Computed values

C15 Cr2Zr (Fd-3m) | optB88-vdW | net moment 0.00 μB/atom
ZnNa2Ge2S6 (Cc) | r2SCAN | cohesive energy 3.50 eV per atom
potassium thioantimonate (Cmc21) | PBE+D3 (remark: the highest of several in any direction) | LO phonon at Γ 374 cm⁻¹
uranium dioxide (Fm-3m) | PET-OMat, Reuss's bound at 300 K, on a structure that the potential relaxed and DFT didn't | bulk modulus 178 GPa; vs expt.: bulk modulus 213 GPa (ceramic, 298 K, extrapolated to zero porosity)
alpha-tin selenide (Pnma) | optB88-vdW | elastic constant C33 34.3 GPa | elastic constant C44 32.3 GPa | elastic constant C66 12.2 GPa
tellurantimony (antimony telluride) | HSE06 | energy of formation -0.12 eV/atom; vs expt.: formation enthalpy -56.5 kJ/mol (rhombohedral, 298 K)
rock-salt niobium carbide (Fm-3m) | PBE | energy of formation -0.54 eV/atom; vs expt.: formation enthalpy -138.1 kJ/mol, or -0.7157 eV/atom (cubic, 298 K)
NdAlO3 (R-3c) | PBE0 | static permittivity 23.6; vs expt.: static permittivity 22.3 (ceramic, at 10 GHz)
AlB2-type ZrB2 (P6/mmm) | r2SCAN-L | volume 10.3 Å³/atom; vs expt.: volume 10.18 Å³/atom (diffraction)
aluminum arsenide | BEEF-vdW | bulk modulus 66 GPa; vs expt.: bulk modulus 77 GPa (zincblende)
full-Heusler SnTiRu2 | r2SCAN | volume 15.3 Å³/atom
cubic perovskite barium iridate | SCAN | lattice constant a 4.018 Å; vs expt.: a = 4.101 Å (diffraction)